DFT results

ScBi2GaO6 [No. 146], -1.5% strain along the [0001] axis, no transverse cell relaxation by DFT-PBEsol => ΔE vs. the undeformed cell 1.695 meV atom⁻¹, uniaxial normal stress (compression negative) -2.407 GPa
HfVW2Si4 [No. 25] by DFT-PBEsol => volume 14.9 Å3/atom
CdSnZnO3 [Pmm2] by DFT-PBE => hole eff. mass (directional harmonic avg.) 1.026 m0
Sr2TiZrO6 [No. 123], pressure: 4 GPa by rigid-ion Morse (force field) => volume 12.9 Å3/atom
Cd6S5Se [No. 156] by DFT-PBEsol => K0 60 GPa
BaCa2S3 [No. 164] by DFT-PBEsol => volume 25.3 Å3/atom
SiSn [No. 166] by PBEsol+SOC => theoretical band gap 0.00 eV
HfZrO4 [I41/a], +0.8% uniaxial strain along [001] by PET-MAD-S 1.6 (machine-learned potential) => ΔE vs. the undeformed cell 0.690 meV atom⁻¹, uniaxial normal stress (compression negative) 2.370 GPa
CaMnPb2 [No. 119], under biaxial strain of +2% in the (001) plane by DFT-PBE (remark: doubtful) => c-axis lattice parameter 20.25 Å
BaTiO3 [No. 6] by DFT-PBEsol => volume 12.8 Å3/atom; vs measured: BaTiO3 (R3m): volume 12.84 Å³/atom (diffraction)
delta′-Ti2N, ε_biax = +2% in the (100) plane, all other strains zero by DFT-PBEsol => density of states within about 0.2 eV of the Fermi energy 0.414 states/eV per atom, ΔE vs. the undeformed cell 12.88 meV atom⁻¹, direction-averaged in-plane stress σip (positive for tension) 8.182 GPa
Sn4S5Se3 [No. 156] by GLLB-SC => electron effective mass m* 0.35 m0
Ba3Ti2SnO9 [No. 123], under biaxial strain of +2.4% in the (100) plane by DFT (r2SCAN) => electron effective mass m* 0.72 m0
Al4AsSb3 [No. 121], ε_biax = +2.4% in the (001) plane, all other strains zero by PBE0@PBE => theoretical band gap 2.05 eV
CaLa2TiO6 [No. 148] by DFT-PBE => volume 14.0 Å3/atom
RbLiSO [P3m1], on the lattice of KLiSO by hybrid DFT (HSE06) => theoretical band gap 1.91 eV
Hg4SeTe3 [No. 215], -2.4% uniaxial strain parallel to [111] by SevenNet-0+D3(BJ) (machine-learned potential) => volume 33.3 Å3/atom
HfCoSi [No. 216] by DFT (LDA) => total magnetic moment per atom 0.13 μB per atom
Se [No. 152] by r²SCAN+D3(BJ)-ATM (remark: doubtful: it relaxed to a cell whose proportions differ from the given one's by over 8%) => electron effective mass m* 0.23 m0
Hf2VN3 [No. 139], lattice fixed to that of Hf2ZrN3 by DFT-PBE => total magnetic moment per atom 0.32 μB per atom
Al6P2As3Sb [No. 8], -0.8% uniaxial strain parallel to [001] by PBE+D3(BJ) => theoretical minimum direct band gap 1.305 eV
CdHgZn2S4 [Cm], at 1.5 GPa by DFT (r2SCAN) => cell parameter a 14.81 Å, b-axis length 3.935 Å, c-axis lattice parameter 6.805 Å, density 5.389 g cm⁻³, average nearest-neighbor distance 2.370 Å, shortest Hg–neighbor distance in the first coordination shell 2.494 Å
Cr2AsP7 [No. 9] by DFT-PBE => formation energy -0.24 eV per atom
Hf2Nb2TiC5 [No. 107], pressure: 8 GPa by DFT-PBEsol => density of states within about 0.2 eV of the Fermi energy 0.275 states/eV per atom
LaAsP2 [C2/m], +1.5% biaxial strain in the (010) plane by PBE+D3(BJ) => theoretical band gap 0.00 eV
Y5CoSb3 [No. 193] by DFT-PBE => cell parameter a 9.077 Å, c-axis lattice parameter 6.450 Å
hexagonal close-packed Zn by DFT-PBEsol => cell parameter a 2.603 Å, c-axis lattice parameter 4.777 Å, density 7.744 g cm⁻³, average nearest-neighbor distance 2.603 Å; vs measured: a = 2.665, c = 4.947 Å (293 K), density 7.13 g/cm³ (at STP)
BaMgCd4Sb4 [No. 10] by DFT-PBE => formation energy -0.32 eV per atom
Pb3HfZr2O9 [P4/mmm] by DFT-PBE => formation energy -2.49 eV per atom
CdF2, sheet by DFT-PBE => theoretical band gap 3.89 eV
CsCu2Br3 [No. 63], -0.5% uniaxial strain parallel to [010] by DFT (r2SCAN) => volume 29.3 Å3/atom; vs measured: unstrained CsCu2Br3 (Cmcm): volume 29.52 Å³/atom (diffraction)
Sb2SeTe2, sheet, under an in-plane biaxial strain of +0.5% by DFT-PBE => theoretical band gap 0.73 eV